DFT results

2H-strontium cobaltite | r2SCAN+U (remark: the magnetic order is undecided) | largest atomic moment: 0.96 μB | magnetisation: 0.20 T | lead of parallel spins over the best other order: 0.0 meV per magnetic atom; vs experiment: SrCoO3 (cubic perovskite, Pm-3m): ordered moment = 2.1 μB (polycrystal, for Co, electrochemical synthesis), saturation moment per atom = 0.5 μB
Mn5O6 in C2/m | r²SCAN | largest atomic moment: 3.94 μB | magnetisation: 0.51 T | size of the spin polarisation at Fermi level: 11 % | lead of parallel spins over the best other order: -65 meV per magnetic atom
Ca2CoMnO5 in No. 62 | r2SCAN+U | energy of formation: -2.40 eV/atom
barium monoferrite in No. 182 | r2SCAN+U | largest atomic moment: 3.63 μB | magnetisation: 0.00 T | lead of parallel spins over the best other order: -353 meV per magnetic atom; vs experiment: BaFe2O4 (Cmc21): ordered moment = 4.58 μB (for Fe)
tungsten(VI) oxide in No. 23 | r2SCAN+rVV10 | bulk modulus: 53 GPa; vs experiment: WO3 (P21/c): bulk modulus = 27 GPa
Co3Al4 in No. 166 | r²SCAN (remark: the magnetic order is undecided) | largest atomic moment: 0.51 μB | magnetisation: 0.00 T | size of the spin polarisation at Fermi level: 0.0 % | lead of parallel spins over the best other order: -0.8 meV per magnetic atom
GdAu4Zn2 in No. 139 | r²SCAN | net moment: 1.04 μB/atom
Li2MnN2 in No. 141 | r²SCAN | largest atomic moment: 2.63 μB | magnetisation: 0.00 T | size of the spin polarisation at Fermi level: 0.0 % | lead of parallel spins over the best other order: -19 meV per magnetic atom
Li7Ti10Ni10Al11 in No. 115 | r²SCAN | net moment: 0.00 μB/atom
GdPd4 in I4/m | r²SCAN | density: 11.32 g/cm³ | energy above competing phases: 65 meV/atom | cohesive energy: 4.70 eV/atom | states at Fermi level: 0.39 per eV per atom
magnesium metavanadate in No. 5 | r2SCAN+U | volume: 22.4 Å³/atom; vs experiment: MgV2O6 (C2/m): volume = 11.28 Å³/atom (diffraction)
Zr5ZnGe3 in No. 193 | r²SCAN | density: 7.24 g/cm³ | energy above competing phases: 44 meV/atom | cohesive energy: 5.38 eV/atom | states at Fermi level: 0.64 per eV per atom